r2SCAN run on Pd3Fe [P63/mmc] finished: shear modulus μ = 48.8 GPa, Young's modulus E = 134 GPa, Poisson's ratio = 0.38, density = 10.8 g/cm^3, bulk modulus B = 185 GPa, universal anisotropy factor AU = 0.52; vs observed: Pd3Fe (atomically ordered cubic (Cu3Au type), Pm-3m): bulk modulus = 188 GPa (single crystal, high-pressure single-crystal neutron diffraction)
r2SCAN+rVV10 run on PtB2S4O16 [P-1] finished: energy spacing of the two uppermost valence bands = 0.22 eV
r2SCAN+rVV10 run on UO2(H2PO2)2·H2O [P21/c] finished: total magnetic moment per atom = 0.00 Bohr magnetons per atom
r2SCAN shifted to the HSE06 gap run on KV2SbO8 [C2/m] finished: 589 nm index of refraction with vibration direction approximately normal to (100) = 1.84, index of refraction for b-polarized light (589 nm) = 1.86, refractive index (589 nm, 9° from c) = 1.96